DFT results

With OFR2, we obtain for Al2PAs (Pmn21) (-1.2% uniaxial strain along [010]) a hole mass (harmonic mean over directions) of 0.410 m_e.
When Al2Cu (I4/mcm) is measured, the volume is 14.96 Å³/atom (diffraction). With PET-OMAD-S (machine-learned potential), we obtain for theta-Al2Cu (I4/mcm) a volume of 14 Å³ per atom.
With PBEsol, we obtain for Ti4Co3IrP4 (P-43m) a volume of 14 Å³ per atom.
With PET-MAD-S 1.6 (machine-learned potential), we obtain for ordered Hf0.75Zr0.25N (Pm-3m) a shear modulus (Hill average) of 129.1 GPa, a Young's modulus (Hill average) of 325.2 GPa, an elastic constant C11 of 520.1 GPa, an elastic constant C12 of 77.62 GPa, an elastic constant C44 of 88.61 GPa and a Poisson's ratio (Hill average) of 0.259.
Calculations on EuZnSbF (P4/nmm) (+1.5% shear, axes [001] and [100]) with PBEsol+SOC yield a computed band gap of 0.0 eV.
With GW (G0W0@HSE06), we obtain for InAl3BP5 (Cm) a computed band gap of 2.0 eV.
With LDA, we obtain for ordered In0.75Al0.25P0.75As0.25 (Pmm2) a computed smallest direct gap of 0.566 eV.
With vdW-DF2, we obtain for magnesium gold phosphide (MgAuP) (P6_3/mmc) a computed band gap of 0.0 eV.